First-principles data

| Compound | Symmetry | Case | Theory | Remark | Result | lab value |
|---|---|---|---|---|---|---|
| germanium(II) selenide (GeSe) | - | isolated sheet, uniaxial Δa/a_0 = +2.4%, with a the shortest lattice vector | HSEsol | doubtful: the k-points may have missed a band edge, or a crossing of bands | theoretical E_gap 1.26 eV | - |
| hexagonal silicon(IV) oxide (SiO2) | P6222 | -0.5% [0001] uniaxial strain | CHGNet 0.3.0 (machine-learned potential) | - | average volume per atom 14.0 A^3/atom | unstrained SiO2 (P6222): volume 13.23 Å³/atom (diffraction) |
| tetragonal BiNaF2Br2 | P4mm | biaxially strained by +1% in the (001) plane | PBE | - | length of lattice vector a 4.143 angstrom; length of lattice vector c 7.103 angstrom; crystal density 5.854 g/cm3; ⟨d_NN⟩ 2.669 angstrom; shortest bond length from Na to its first coordination sphere 2.527 angstrom; longest Na bond length in the first coordination shell 2.527 angstrom | - |
| alpha-Sn | Fd-3m | -0.75% biaxial strain in the (001) plane | PBEsol | - | electronic density of states near the Fermi level (within about 0.2 eV) 0.069 states/eV per atom; E_strained − E_unstrained 0.710 meV per atom; ⟨σ_∥⟩ (tension positive) -0.448 GPa | - |
| orthorhombic In2Sb2Se3Te3 | Imm2 | - | r2SCAN | - | longest Te bond length in the first coordination shell 3.316 angstrom | - |
| trigonal Zn6S2Se3Te | P3m1 | - | LDA | - | theoretical lowest direct bandgap 0.191 eV | - |
| rhombohedral GaInO3 | R3c | +1.6% biaxial (0001) strain at constant perpendicular cell length | PET-MAD-S 1.6 (machine-learned potential) | - | E_strained − E_unstrained 8.395 meV per atom; ⟨σ_∥⟩ (tension positive) 7.422 GPa | - |
| trigonal TaSi7C8 | P3m1 | - | GFN1-xTB (tight binding) | - | electronic density of states near the Fermi level (within about 0.4 eV) 0.193 states/eV per atom | - |
| Ca2MnSn2O7 | P-421m | - | PBE+U | - | E_form -2.33 eV atom⁻¹ | - |
| orthorhombic silicon(IV) sulfide | - | at 8 GPa | revPBE+D3(BJ) | - | direction-averaged hole mass m_h (harmonic mean) 0.855 m_0 | - |
| hexagonal ordered Si0.5Sn0.5 | P63mc | - | GFN1-xTB (tight binding) | - | isotropic shear modulus μ (Hill approximation) 22.95 GPa; Young's modulus (Voigt–Reuss–Hill average) 61.44 GPa; ΔE (vs. Pmma phase) 182.8 meV per atom; VRH Poisson's ratio 0.338; empirically estimated Vickers hardness 3.466 GPa; polycrystalline longitudinal elastic wave velocity v_l 4.602 km/s | - |
| monoclinic ordered Zr0.5Ti0.5O2 | P21/m | - | r2SCAN | doubtful: the cell's symmetry or starting geometry may have kept it from a lower structure | theoretical E_gap 3.50 eV | Zr0.5Ti0.5O2 (alloy, Pbcn): band gap 3.65 eV (diffuse reflectance at room temperature) |
| CaSc2NbO6 | R32 | - | MACE-MPA-0 (machine-learned potential) | - | E_form -3.08 eV atom⁻¹ | - |
| orthorhombic Al2GaB2As5 | Imm2 | -1% [100] uniaxial strain | MACE-MPA-0+D3(BJ) (machine-learned potential) | without LO-TO splitting | maximum zone-center phonon frequency (no LO-TO splitting) 459 cm^-1 | - |
| monoclinic ordered Sn0.5Ge0.5Te | C2 | - | PBEsol | - | average volume per atom 28.6 A^3/atom | - |
| tetragonal HfZrSn2O6 | P4/mmm | - | HSEsol | - | theoretical lowest direct bandgap 2.619 eV | - |
| trigonal AlY3As4 | P3m1 | at 8 GPa | PBE | doubtful: the cell's symmetry or starting geometry may have kept it from a lower structure | average volume per atom 25.8 A^3/atom | - |
| monoclinic VZrSe4 | Pc | biaxially strained by -1.2% in the (001) plane | SevenNet-0 (machine-learned potential) | - | E_strained − E_unstrained 2.221 meV per atom; ⟨σ_∥⟩ (tension positive) -1.343 GPa | - |
| TaCd3 | Pm-3m | - | PBE | - | C44 61.44 GPa; VRH Poisson's ratio 0.297; polycrystalline longitudinal elastic wave velocity v_l 3.887 km/s; polycrystalline shear wave velocity 2.088 km/s; θ_D^el 256.4 K | - |
| rhombohedral trimanganese tellurate (Mn3TeO6) | R3 | - | PET-OMat-S (machine-learned potential) | - | lowest optical phonon frequency at Γ (imaginary shown as negative) 123.7 cm^-1 | - |
| Ca2AuAs | Fm-3m | -3% biaxial strain in the (110) plane | PBE | - | average volume per atom 23.2 A^3/atom | - |
| tetragonal BaNa4N2 | I41/amd | - | PBE | - | length of lattice vector a 4.572 angstrom; length of lattice vector c 29.99 angstrom; crystal density 2.726 g/cm3; ⟨d_NN⟩ 2.467 angstrom; shortest bond length from Na to its first coordination sphere 2.287 angstrom; longest Na bond length in the first coordination shell 2.646 angstrom | - |
| rhombohedral Al2GaScO6 | R3 | uniaxial ε_[0001] = +1.5%, ε_⊥ = 0 | PBEsol | doubtful | direction-averaged hole mass m_h (harmonic mean) 3.876 m_0 | - |
| cubic ordered Si0.625Ge0.375 | P-43m | - | GW (G0W0@PBE) | - | theoretical lowest direct bandgap 0.937 eV | - |
| orthorhombic MnSr2As2 | Cmcm | - | PBE | - | magnetic moment 0.00 Bohr magnetons per atom | - |
| SiGe5N8 | Pm | +1.5% uniaxial strain along [001] | PET-OMat-S (machine-learned potential) | - | lowest optical phonon frequency at Γ (imaginary shown as negative) 114.6 cm^-1 | - |
| trigonal ZrHf2 | P-3m1 | at 1 GPa | PET-OMAD-S (machine-learned potential) | - | average volume per atom 21.7 A^3/atom | - |
| rhombohedral Sn2GaCuO6 | R3 | - | PBE+U | doubtful | electronic density of states near the Fermi level (within about 0.2 eV) 0.068 states/eV per atom | - |
| monoclinic ZrSi2O6 | C2 | - | RPBE | doubtful | electron effective mass 3.75 m_0 | - |
| YSc4InN6 | C2/m | - | r2SCAN | - | direction-averaged hole mass m_h (harmonic mean) 0.485 m_0 | - |
| monoclinic ordered Sn0.25Si0.75O2 | C2 | - | rigid-ion Morse (force field) | without LO-TO splitting | maximum zone-center phonon frequency (no LO-TO splitting) 1057 cm^-1 | - |
| orthorhombic Cr2OTeBr2 | Pmm2 | - | rev-vdW-DF2 | - | electronic density of states near the Fermi level (within about 0.2 eV) 0.566 states/eV per atom; spin polarisation near the Fermi level 89.03 %; highest spin magnetic moment among all atomic sites 3.561 μB | - |